LaRhSi2 in Cmcm, (001) surface, 4.2 Å film
functional: DFT-HSE06
remark: doubtful: it includes the strain energy of another functional's geometry
surface energy: 1.42 J/m²

monoclinic GaNi3Pt4 in C2/m, neutral V_Ga defect, 32-site supercell, all Δμ = 0 relative to the elemental phases
functional: DFT-PBEsol
formation energy: 2.89 eV

MoWO4F4 in C2/m
functional: PET-OMAD-S (machine-learned potential)
remark: doubtful: it includes the strain energy of another functional's geometry
energy of mixing from WO2F2 and MoO2F2 in the Cmcm structure: 5.265 meV/atom

In4PAsSb2 in P3m1, (11-20) surface, 4.4 Å film
functional: DFT-HSE06
remark: doubtful: it includes the strain energy of another functional's geometry
surface energy: 0.33 J/m²

ZrRh6Ge4 in P-6m2
functional: DFT-HSE06
bulk modulus: 220 GPa

monoclinic W2Nb2S3Se5 in Pm
functional: rev-vdW-DF2
density of states within about 0.4 eV of the Fermi level: 0.428 states/eV per atom

trigonal BaSrZn2SiSn in P3m1, neutral V_Zn defect (next to 3 Sn), 24-site supercell, all Δμ = 0 relative to the elemental phases
functional: PET-OMAD-S (machine-learned potential)
formation energy: 0.96 eV

tetragonal Mo5Nb2Ti in I4/mmm
functional: PET-MAD-S 1.6 (machine-learned potential)
shear modulus (Hill average): 63.48 GPa
Young's modulus (Hill average): 168.0 GPa
elastic constant C11: 271.6 GPa
elastic constant C12: 102.5 GPa
elastic constant C13: 103.2 GPa
elastic constant C33: 265.0 GPa

orthorhombic In2Ba2O5, Si_In defect (6-fold site), 1 out of 8
functional: BLYP
calculated widest gap near the Fermi level: 0.477 eV
calculated gap between filled and empty levels: 0.000 eV
experiment: In2Ba2O5 (Ima2): optical gap 2.94 eV (at an unstated temperature, by diffuse reflectance spectroscopy, on a polycrystal)

hexagonal Rh3W in P63/mmc
functional: vdW-DF-cx
density of states within about 0.4 eV of the Fermi level: 0.714 states/eV per atom

Rb2MgZnF6 in P4/mmm, neutral Mg interstitial, 30-atom cell, from the pure elements
functional: DFT-HSE06
remark: doubtful: it includes the strain energy of another functional's geometry
formation energy: 2.11 eV

orthorhombic HoSI in Pmmn, freestanding sheet, layer number N = 1
functional: r²SCAN+D3(BJ)
largest spin moment on one atom: 3.962 μB

tetragonal Ti2Sr3O6(101) surface in I4/mmm, thickness t = 3.8 Å
functional: DFT-r2SCAN
mean distance to the nearest neighbour: 2.016 Å
distance between the film's outermost nuclei: 3.287 Å
shortest distance between two atoms: 1.807 Å

triclinic PbCuAsO4 in P-1, neutral O_i defect, 28-atom simulation cell
functional: PBEsol+DMFT
largest lasting moment of a d shell in the paramagnet: 0.842 μB
largest instantaneous moment of a d shell: 0.947 μB

trigonal AlCo2Si2 in P-3m1
functional: r²SCAN+SOC
density of states within about 0.4 eV of the Fermi level: 0.323 states/eV per atom

orthorhombic AuBa3 in Cmcm
functional: r²SCAN+SOC
density of states within about 0.4 eV of the Fermi level: 1.185 states/eV per atom